Task: estimate the HSE06 result for Rb2Li2ZnCdSe4 in C222.
Answer: calculated band gap 2.71 eV

Q: What does r2SCAN+D4 give for 10H-carborundum in P3m1, trigonal?
A: The calculated band gap is 2.38 eV.
Experiment gives SiC (4H polytype, P63mc) a band gap of 3.26 eV.

Task: estimate the GW (G₀W₀@r2SCAN) result for orthorhombic AlBP2 in Pmn21, orthorhombic (uniaxial [001] strain of +2.4%).
Answer: calculated band gap 1.56 eV

Task: estimate the PBEsol result for CaBaTi2O6 in Amm2.
Answer: calculated band gap 2.05 eV

Task: estimate the PBEsol result for ε-hafnium(II) hydride in I4/mmm, tetragonal.
Answer: calculated band gap 0.00 eV

Task: estimate the HSE06 result for rhombohedral Zr6AlC in R-3, rhombohedral (keeping the Zr6AlO lattice).
Answer: calculated band gap 0.00 eV

Task: estimate the LDA result for Sr2TaNbF14 in Pm.
Answer: calculated band gap 4.80 eV

Q: What does r²SCAN give for ZrPd3Au2 in Cmmm (+2% biaxial strain in the (001) plane, other dimensions held)?
A: The calculated band gap is 0.00 eV.

Task: estimate the optB88-vdW result for WP in P-6m2.
Answer: calculated band gap 0.00 eV
In the lab, WP (Pnma) shows a band gap of 0 eV (a metal, no gap).

Task: estimate the HSE12s result for monoclinic Y3SbAsSe in C2, monoclinic.
Answer: calculated band gap 0.00 eV

Task: estimate the evGW0@r2SCAN result for trigonal TiSi2C3 in P3m1, trigonal (uniaxial [0001] strain of -2%).
Answer: calculated band gap 1.80 eV

Task: estimate the rev-vdW-DF2 result for tetragonal ordered Hf0.5Zr1.5Zn in P4mm, tetragonal.
Answer: calculated band gap 0.00 eV

Task: estimate the HSE06 result for tetragonal LiAlSe2 (lithium aluminum diselenide) in I-42d, tetragonal.
Answer: calculated band gap 3.97 eV
Measurements on LiAlSe2 (Pna21) find a band gap of 3.6 eV (powder, optical band gap).

Q: What does HSE03 give for tetragonal Mn2IrGe in P4/mmm, tetragonal?
A: The calculated band gap is 0.00 eV.

Task: estimate the WC result for tetragonal BeZnS2 in P-4m2, tetragonal (+1.5% equibiaxial strain in (001)).
Answer: calculated band gap 3.00 eV

Task: estimate the HSE06 result for CdZnSeTe in R3m (+1.6% biaxial strain in the (10-10) plane, other dimensions held).
Answer: calculated band gap 1.45 eV

Q: What does r2SCAN+SOC give for tetragonal Cs2ZnF5 in P4/mmm, tetragonal (biaxially strained by +2% in the (001) plane, cell otherwise fixed)?
A: The calculated band gap is 0.00 eV.

Task: estimate the DD-r2SCANH result for monoclinic CsI2 in C2/m, monoclinic (-1% equibiaxial strain in (100)).
Answer: calculated band gap 3.16 eV

Task: estimate the HSEsol result for rhombohedral Hf2Mn3Fe in R-3m, rhombohedral.
Answer: calculated band gap 0.00 eV

Task: estimate the r²SCAN result for CuPN2 in I-42d (+0.75% uniaxial strain along [110]).
Answer: calculated band gap 2.15 eV

Task: estimate the PBEsol result for CaCl2-type ruthenium oxide.
Answer: calculated band gap 0.00 eV
Measurements on RuO2 (P42/mnm) find a band gap of 0 eV (a metal, no gap).

Q: What does mBJ give for delafossite copper indium oxide in R-3m, rhombohedral?
A: The calculated band gap is 0.66 eV.

Q: What does LDA give for cubic ordered Mo3Sn0.5Ge0.5 in Pm-3, cubic?
A: The calculated band gap is 0.00 eV.

Task: estimate the PBEsol result for hexagonal ordered CaCuSi0.5Ge0.5 in P-6m2, hexagonal.
Answer: calculated band gap 0.00 eV